- AgCsPo (space group Cmcm): DFT-PBE volume 47.7 Å³ per atom
- AlNaC₄ (space group P4₂/nnm): DFT-r2SCAN volume 17.3 Å³ per atom
- IrZr (space group Cmcm), spin polarization neglected: DFT-r2SCAN volume 18.2 Å³ per atom; vs measured: IrZr (Pm-3m): volume 18.26 Å³/atom (diffraction)
- HB₃O₅ (space group Pc): DFT-PBE volume 7.2 Å³ per atom
- Co₂V₃O₈H₃ (space group R3): DFT-r2SCAN volume 9.3 Å³ per atom
- Al₂ZnCu₂ (space group P3̄m1): DFT-r2SCAN volume 14.4 Å³ per atom
- PCl₄Br (space group P1): HSE06+D3 volume 31.8 Å³ per atom
- TbHO (space group Pnma): DFT-r2SCAN volume 12.7 Å³ per atom
- Ag2TeO4 (space group Cmmm): DFT-r2SCAN volume 16.0 Å³ per atom
- Pb₁₂Ni₂Ca₃ (space group I4/mmm): DFT-r2SCAN volume 27.6 Å³ per atom
- Tl4TeO5 (space group P-1): r²SCAN+rVV10 volume 18.1 Å³ per atom
- CoY₅CsI₈ (space group P2/m): DFT-r2SCAN volume 37.2 Å³ per atom